Q: What does DFT (LDA) give for triclinic sodium manganese dioxide [P-1] (-1.2% biaxial strain in the (001) plane)?
A: The calculated band-gap energy is 1.29 eV.

Q: What does HSE06@PBE give for zinc-blende aluminum arsenide [F-43m]?
A: The calculated band-gap energy is 2.14 eV.
In experiments on it, the band gap is 2.16 eV (298 K).

Task: estimate the HSE06@PBE result for CaAl2HfO6 [Imm2].
Answer: calculated band-gap energy 6.10 eV

Q: What does DFT (r2SCAN) give for hexagonal manganese(II) telluride [P6₃/mmc] (remark: doubtful: the gap is so narrow that the bands may be crossed or inverted)?
A: The calculated band-gap energy is 0.12 eV.
When MnTe (P63/mmc) is measured, the band gap is 1.3 eV (roughly, an indirect gap, at liquid-helium temperature, on a bulk sample).

Task: estimate the PBE+D3(BJ) result for Ca2AsF [P-3m1] (remark: doubtful: the gap is so narrow that the bands may be crossed or inverted).
Answer: calculated band-gap energy 0.02 eV

Q: What does rev-vdW-DF2 give for beta-bismuth monoiodide [C2/m]?
A: The calculated band-gap energy is 0.57 eV.
When it is measured, the band gap is 0.09 eV (ARPES).

Q: What does DFT-PBE give for rhombohedral ordered Hf₀.₂Ti₀.₈N [R-3m] (-1.5% uniaxial strain along [11-20])?
A: The calculated band-gap energy is 0.00 eV.

Task: estimate the revPBE result for InGaN2 [P3m1] (-0.5% uniaxial strain along [11-20]).
Answer: calculated band-gap energy 0.39 eV
As measured, In0.5Ga0.5N (alloy, wurtzite, P63mc) has a band gap of 1.75 eV (film, 295 K, optical absorption).

Q: What does RPBE give for cubic BZO (-1% uniaxial strain along [111])?
A: The calculated band-gap energy is 3.05 eV.
When unstrained BaZrO3 (cubic perovskite, Pm-3m) is measured, the band gap is 5.3 eV.

Task: estimate the DFT-PBE result for hexagonal Pt₅La [P6/mmm] (-3% biaxial strain in the (0001) plane).
Answer: calculated band-gap energy 0.00 eV
Experimentally, unstrained Pt5La (CaCu5 type, P6/mmm) has a band gap of 0 eV (a metal, no gap).

Task: estimate the DFT (LDA) result for trigonal Sn₂Si₆C₅Ge₃ [P3m1] (+4.5% shear strain between [1-100] and [0001]).
Answer: calculated band-gap energy 0.00 eV

Q: What does MS2 give for cubic perovskite GeTiO₃?
A: The calculated band-gap energy is 2.14 eV.

Task: estimate the DFT-PBE result for tetragonal CuPbPF [P4/mmm].
Answer: calculated band-gap energy 0.00 eV

Q: What does DFT-PBEsol give for a sheet of SnSe2?
A: The calculated band-gap energy is 0.74 eV.

Q: What does DFT-PBEsol give for orthorhombic Sn₂Al₂Ba₃ [Immm] (+0.8% biaxial strain in the (001) plane)?
A: The calculated band-gap energy is 0.00 eV.

Q: What does HSE06@PBE give for hexagonal MgNaAs [P6₃/mmc]?
A: The calculated band-gap energy is 1.06 eV.